DFT results

At the r2SCAN+D3(BJ)-ATM+SOC level, Fr2S3 [Cmc21] shows a V/N of 35.8 Å^3/atom.

At the DFT-PBEsol level, β-strontium disilicide [I41/amd] shows a V/N of 22.0 Å^3/atom. Measurements on it find a volume of 22.63 Å³/atom (diffraction).

At the DFT (r2SCAN) level, Ti3SnO8 [C222] shows a V/N of 12.0 Å^3/atom.

At the hybrid DFT (HSE06) level, ditantalum silicide [I4/mcm] ((001) plane strained biaxially by +1.5%) shows a V/N of 16.3 Å^3/atom.

At the PET-OMat-S (machine-learned potential) level, monoclinic Ba2BiTaO6 (uniaxial strain ε = +2% along [001]) shows a V/N of 16.3 Å^3/atom.

At the BEEF-vdW level, GeHf3C3Sn [Amm2] shows a V/N of 19.0 Å^3/atom.

At the TM level, CuPt4Al5 [P4/m] shows a V/N of 14.0 Å^3/atom.

According to r2SCAN+D3(BJ), BF2 [P21/c] (remark: doubtful: two programs disagree under rVV10) has a V/N of 12.9 Å^3/atom. In experiments on BF2 (P21/c), the volume is 14.07 Å³/atom (diffraction).